Calculations on InP ((110) plane strained biaxially by -2.25%) with Vashishta (force field) yield an average volume per atom of 24.7 A^3/atom. As measured, unstrained InP (F-43m) has a volume of 25.27 Å³/atom (diffraction).

Calculations on In2B2N2SbAs in #8 with r²SCAN yield an E_form of -0.02 eV per atom.

With GGA-PBEsol, we obtain for FeCo4 in #166 a lowest optical-branch frequency at the BZ center (negative for an imaginary mode) of 79.26 cm⁻¹.

With r²SCAN+D3(BJ), we obtain for ZnIn2HfO6 in #146 a lowest optical-branch frequency at the BZ center (negative for an imaginary mode) of 112.1 cm⁻¹, an average high-frequency dielectric constant of 4.341, a n_∞ (orientational average) of 2.083 and a birefringence (n_e − n_o) of -0.075.

Calculations on Pt4Se3S in I-42m with HSE yield an E_form of -0.54 eV per atom.

With r²SCAN, we obtain for CaYPt2 in P4/mmm an average volume per atom of 21.1 A^3/atom.

Calculations on Zr4NiCu in #65 with EAM (force field) yield a lowest optical-branch frequency at the BZ center (negative for an imaginary mode) of 77.58 cm⁻¹.

With HSE, we obtain for Sr2AlVO6 in #225 a bulk modulus B of 192 GPa.

Calculations on MnW3B8 in Fmmm with GGA-PBEsol (remark: not the ground state) yield a magnetic moment per atom of 0.27 Bohr magnetons per atom.

Calculations on NiZn2Si in #139 with HSE yield a bulk modulus B of 126 GPa.

Calculations on Nb2Ru in #139 with r²SCAN yield an average volume per atom of 16.5 A^3/atom.

Calculations on MnIr2 in #65 with LDA yield a density of electronic states g(E) within roughly 0.2 eV on either side of the Fermi level of 1.127 states/eV per atom, a spin polarisation in the vicinity of the Fermi level of -5.09 % and a maximum spin magnetic moment on a single atom of 0.528 μ_B.

Calculations on InGa3Sb4 in #115 with GGA-PBEsol yield a Hill shear modulus of 25.91 GPa, an aggregate Young's modulus Y (VRH) of 66.00 GPa, a single-crystal elastic constant C11 of 86.04 GPa, a single-crystal elastic constant C12 of 23.29 GPa, a single-crystal elastic constant C13 of 36.30 GPa and a single-crystal elastic constant C33 of 73.63 GPa.

Calculations on rock-salt ScN in Fm-3m (+3% biaxial strain in the (110) plane) with AM05 yield a density of electronic states g(E) within roughly 0.2 eV on either side of the Fermi level of 0.025 states/eV per atom.

With GGA-PBEsol, we obtain for HfZrAsP in #187 a single-crystal elastic constant C33 of 246.8 GPa, a single-crystal elastic constant C44 of 134.5 GPa, a Poisson's ratio from the Hill-averaged bulk and shear moduli of 0.259, a longitudinal wave speed c_L in a polycrystal of 5.482 km/s, a shear sound speed (polycrystalline) of 3.129 km/s and a Debye temperature (elastic) of 391.0 K.

Calculations on MgScSn2 in #123 with AM05 yield an E_form of -0.44 eV per atom.

With PET-OMat-S+D3(BJ) (machine-learned potential), we obtain for chalcopyrite CuGaSe2 in I-42d (+0.75% biaxial strain in the (110) plane) a lowest optical-branch frequency at the BZ center (negative for an imaginary mode) of 55.95 cm⁻¹.

Calculations on Sc3AlN4 in I4/mmm (at 10 GPa) with HSE yield a theoretical VBM–CBM gap of 1.32 eV.

Calculations on TiS3 in #63 ((010) plane strained biaxially by -1.5%) with HSE06+D3(BJ) yield a theoretical VBM–CBM gap of 0.82 eV. When TiS3 (P21/m) is measured, the optical gap is 1.07 eV (at an unstated temperature, from the photocurrent's spectrum, on interconnected ribbons).

With r²SCAN, we obtain for Sc4SnO2Se in #187 an average volume per atom of 16.0 A^3/atom.

Calculations on Ca2AuPd in #123 with HSE yield a density of electronic states g(E) within roughly 0.2 eV on either side of the Fermi level of 0.267 states/eV per atom and an average v_F of 10.33 10⁵ m/s.

Calculations on Ga6Se5S in #156 with MGGAC yield a theoretical smallest valence-to-conduction band gap at the same k-point of 2.322 eV.

With SevenNet-l3i5 (machine-learned potential), we obtain for Lu3S4 in #12 a bulk modulus B of 61 GPa.

With r²SCAN+D3(BJ), we obtain for HfTi2S6 in #162 ((0001) plane strained biaxially by -0.5%) a strain along the (0001) plane normal of 0.210 %.

Calculations on LiBeP in #216 with PET-OMAD-S (machine-learned potential) yield a Hill shear modulus of 68.59 GPa, an aggregate Young's modulus Y (VRH) of 162.7 GPa, a single-crystal elastic constant C11 of 181.7 GPa, a single-crystal elastic constant C12 of 38.56 GPa, a single-crystal elastic constant C44 of 66.66 GPa and a Poisson's ratio from the Hill-averaged bulk and shear moduli of 0.186.

With r²SCAN, we obtain for BaTaO3 in Pm-3m a density of electronic states g(E) within roughly 0.4 eV on either side of the Fermi level of 0.235 states/eV per atom.

With EAM (force field), we obtain for Ti3Cu2 in #139 a lowest optical-branch frequency at the BZ center (negative for an imaginary mode) of 141.2 cm⁻¹.

With GGA-PBEsol, we obtain for InGa2AlAs4 in Amm2 (remark: without LO-TO splitting) a highest optical phonon frequency at Γ of 348 cm⁻¹.

With r²SCAN, we obtain for InAlPAs in #25 ((001) plane strained biaxially by +3%) an E_strain of 13.55 meV atom⁻¹ and an average in-plane stress (tensile positive) of 2.919 GPa.

With GAM, we obtain for Pd3PtIn4 in Pm a density of electronic states g(E) within roughly 0.2 eV on either side of the Fermi level of 0.410 states/eV per atom.

Calculations on Ca2AsPS6 in #146 with rVV10 yield an average volume per atom of 24.5 A^3/atom.

Calculations on YGaCO in #186 with RPA@r²SCAN yield an E_form of -1.57 eV per atom.